Simulation summary

WYN3 (space group No. 15), P = 2.5 GPa | r2SCAN meta-GGA | mean atomic volume 14.5 Å^3/atom
B2 ZnY (space group Pm-3m) | optB88-vdW | mean atomic volume 22.8 Å^3/atom; vs lab value: volume 22.90 Å³/atom (diffraction)
L12 TiCo3 (space group Pm-3m), +1.5% uniaxial strain along [111] | DFT (PBEsol) | mean atomic volume 11.3 Å^3/atom; vs lab value: unstrained TiCo3 (Pm-3m): volume 11.38 Å³/atom (diffraction)
Al3N2Sb (space group Immm) | r2SCAN meta-GGA | mean atomic volume 14.9 Å^3/atom
yttrium nickel borocarbide (space group No. 139) | SevenNet-l3i5 (machine-learned potential) | mean atomic volume 10.9 Å^3/atom
Ga2NiCo2CuFe2 (space group No. 115) | DFT (PBEsol) | mean atomic volume 11.4 Å^3/atom
NaFe2BiO6 (space group R3), no spin | r2SCAN meta-GGA | mean atomic volume 10.2 Å^3/atom
InCu2Mn6 (space group No. 71) | HSE06 hybrid DFT (remark: not the ground state; doubtful) | mean atomic volume 11.9 Å^3/atom
CoSc2As (space group No. 38), biaxial ε∥ = +1.2%, (010) plane | MACE-MPA-0 (machine-learned potential) | mean atomic volume 17.7 Å^3/atom
BiYSr2O2Te3 (space group No. 8), biaxial ε∥ = -2.4%, (001) plane | PET-MAD-S 1.6 (machine-learned potential) | mean atomic volume 27.1 Å^3/atom
RuMo3CN (space group No. 44), +1% strain applied along the [100] axis | DFT (PBEsol) | mean atomic volume 11.8 Å^3/atom
Mn3CdSe2Te2 (space group No. 160), P = 2 GPa | SevenNet-0 (machine-learned potential) (remark: not the ground state) | mean atomic volume 28.8 Å^3/atom